Formula  Space group  System  lab value  Functional  Result
Ba2MnPt3Sn4  P-4m2  neutral Sn monovacancy (site 1 of 3), calculated in a cell of 30 atoms  -  GGA-PBEsol  mean density of states in a window of roughly ±0.4 eV centred on EF 0.618 states/eV per atom; spin polarization ratio near the Fermi energy -2.49 %; total magnetization of the cell 10.41 Bohr magnetons; maximum local spin moment 3.633 Bohr magnetons
AgAl6Ca  P4/mmm  neutral Al monovacancy (4-fold site), calculated in a cell of 32 atoms  -  HSE  mean density of states in a window of roughly ±0.4 eV centred on EF 0.242 states/eV per atom
MoNbSi  Pnma  neutral Si monovacancy, calculated in a cell of 24 atoms  -  GGA-PBEsol  mean density of states in a window of roughly ±0.4 eV centred on EF 0.680 states/eV per atom
C4Ga4Mo7Ta  P-6m2  intermediate defect pair  -  r²SCAN  mean density of states in a window of roughly ±0.4 eV centred on EF 0.549 states/eV per atom; defect–defect interaction energy (negative if attractive) -0.072 eV
Hf4S5Te3  Pm  Sb substituting for Te (site 3 of 3), 1 in 6  -  rev-vdW-DF2  mean density of states in a window of roughly ±0.4 eV centred on EF 0.179 states/eV per atom
TaMo3S7Te  P3m1  neutral S vacancy (site 1 of 7), 36-atom cell  -  HSE  mean density of states in a window of roughly ±0.4 eV centred on EF 0.076 states/eV per atom
CNNbZr  P3m1  neutral N interstitial, calculated in a cell of 36 atoms  -  GGA-PBEsol  mean density of states in a window of roughly ±0.4 eV centred on EF 0.250 states/eV per atom
Pd2Pt4V  C2/m  -  -  r²SCAN+SOC  mean density of states in a window of roughly ±0.4 eV centred on EF 0.946 states/eV per atom
Ga4Pd6Y  P-6m2  -  -  r²SCAN  mean density of states in a window of roughly ±0.4 eV centred on EF 0.387 states/eV per atom
Fe3Ge  Fm-3m  -  Fe3Ge (Pm-3m): ordered moment = 2.2 μB (for Fe, magnetization and Mossbauer spectroscopy)  TASK  mean density of states in a window of roughly ±0.4 eV centred on EF 0.690 states/eV per atom; spin polarization ratio near the Fermi energy -54.38 %; maximum local spin moment 2.671 Bohr magnetons
O6RuSr2Ti  Fm-3m  neutral Ti on the Sr site, calculated in a cell of 40 atoms  -  DFT-LDA  mean density of states in a window of roughly ±0.4 eV centred on EF 0.418 states/eV per atom; spin polarization ratio near the Fermi energy -18.79 %; total magnetization of the cell 3.756 Bohr magnetons; maximum local spin moment 0.801 Bohr magnetons
AgGe4Ir3La2  C222  -  -  BEEF-vdW  mean density of states in a window of roughly ±0.4 eV centred on EF 0.611 states/eV per atom
Sr2CuO2Cl2  I4/mmm  neutral Sr vacancy, 35-atom cell  -  r²SCAN+D3(BJ)  mean density of states in a window of roughly ±0.4 eV centred on EF 0.186 states/eV per atom
Ga2TiZr2  C2/m  Ta-for-Ti substitution, 1/7 substitution  -  HSE  mean density of states in a window of roughly ±0.4 eV centred on EF 0.639 states/eV per atom
Sr2Pt3PdSi4  P-4m2  neutral Si vacancy (site 1 of 3), 30-atom cell  -  HSE  mean density of states in a window of roughly ±0.4 eV centred on EF 0.425 states/eV per atom
cubic Laves phase Ir2Tm  -  -  -  r²SCAN  mean density of states in a window of roughly ±0.4 eV centred on EF 2.001 states/eV per atom; spin polarization ratio near the Fermi energy -66.11 %; maximum local spin moment 1.655 Bohr magnetons